Simulation summary

| crystal | space group | system | method | volume per atom [A^3/atom] | measured |
|---|---|---|---|---|---|
| trigonal Ga2AlN3 | P3m1 | P3m1-type order, 33% pairs of dissimilar atoms | r2SCAN | 11.1 | - |
| NaLiMg2F6 | Amm2 | +2% biaxial strain in the (100) plane | PBEsol+D3 | 10.7 | - |
| orthorhombic Fe3CoPt4Ni4 | Pmm2 | - | PBE | 12.9 | - |
| trigonal Cd3S2Te | P3m1 | - | r2SCAN | 28.4 | - |
| MgS | P63mc | +2.4% biaxial strain in the (0001) plane | LDA | 22.5 | unstrained MgS (Fm-3m): volume = 17.61 Å³/atom (diffraction) |
| In4NPAs2 | R3m | - | PET-OMat-S (machine-learned potential) | 25.2 | - |
| monoclinic TaMo2WAs6 | Cm | uniaxial strain ∥ [010]: +1.5% | PET-MAD-S 1.6 (machine-learned potential) | 18.2 | - |
| YScGaN3 | Cm | +1.5% biaxial strain in the (001) plane | PET-MAD-S 1.6+D3(BJ) (machine-learned potential) | 12.1 | - |
| orthorhombic SnGe | Imm2 | biaxial ε∥ = +2.4%, (100) plane | GFN1-xTB (tight binding) | 28.9 | - |
| orthorhombic GaIn3Sb4 | Amm2 | uniaxial strain ∥ [010]: +1.2% | r2SCAN | 33.8 | - |
| LaGa2 | P6/mmm | - | r2SCAN | 23.9 | volume = 23.79 Å³/atom (diffraction) |
| orthorhombic InB3N4 | Imm2 | - | PBE+D3(BJ) | 11.4 | - |
| cubic B4SbP3 | P-43m | - | GFN1-xTB (tight binding) | 13.1 | - |
| Li5AgCl6 | C2/m | +1% biaxial strain in the (010) plane | PET-OMAD-S+D3(BJ) (machine-learned potential) | 16.4 | - |
| monoclinic TiHfCN | Pm | - | PBEsol | 10.8 | - |
| monoclinic Sn2SiGe3 | Cm | - | PET-OMat-S (machine-learned potential) | 27.1 | - |
| Cd3Se2Te | P-3m1 | - | PET-OMat-S (machine-learned potential) | 25.4 | - |
| trigonal La5YO9 | P3m1 | biaxial ε∥ = -0.75%, (11-20) plane | MACE-MPA-0 (machine-learned potential) | 16.0 | - |
| orthorhombic Cd2SnGeAs4 | Aem2 | - | PET-OMat-S (machine-learned potential) | 28.2 | - |
| tetragonal V2SeO6 | P4_2/mnm | - | PBE+U | 10.8 | - |
| orthorhombic InB2AlP4 | Amm2 | uniaxial strain ∥ [001]: -1% | PBE | 17.0 | - |
| tetragonal Mn2FeCo9 | P4/mmm | - | PBE | 11.2 | - |
| rhombohedral CsGeBr3 | R3m | - | PET-MAD-S 1.6 (machine-learned potential) | 36.6 | - |
| monoclinic HfZrN2 | P2/m | - | SevenNet-l3i5 (machine-learned potential) | 12.0 | - |